| formula | symmetry | case | theory | result | expt. |
|---|---|---|---|---|---|
| LaMgO | P4/nmm | - | vdW-DF3-opt2 | crystallographic density Dx 5.24 g/cm³; DOS at the Fermi level 0.606 per eV per atom | - |
| Sr5CaSn3 | P3m1 | - | hybrid DFT (HSE06) | calculated lowest direct bandgap 0.91 eV | - |
| SrBr | Fm-3m | - | DFT-PBE | magnetic moment per atom 0.00 μ_B/atom | - |
| InBi | P6/mmm | - | DFT (r2SCAN) | crystallographic density Dx 8.92 g/cm³; E_coh per atom 2.28 eV per atom; DOS at the Fermi level 0.471 per eV per atom | - |
| SmOI | P4/nmm | - | DFT-PBE | formation enthalpy -2.69 eV per atom | - |
| zircon-type ThGeO4 | - | spin-unpolarized | DFT-PBE | average volume per atom 14.7 Å³ per atom | ThGeO4 (I41/amd): volume = 14.24 Å³/atom (diffraction) |
| spinel CdAl2S4 | - | - | r²SCANh | formation enthalpy -1.17 eV per atom | - |
| Hg4O2BrF | P-1 | - | r²SCAN+rVV10 | average volume per atom 19.6 Å³ per atom | - |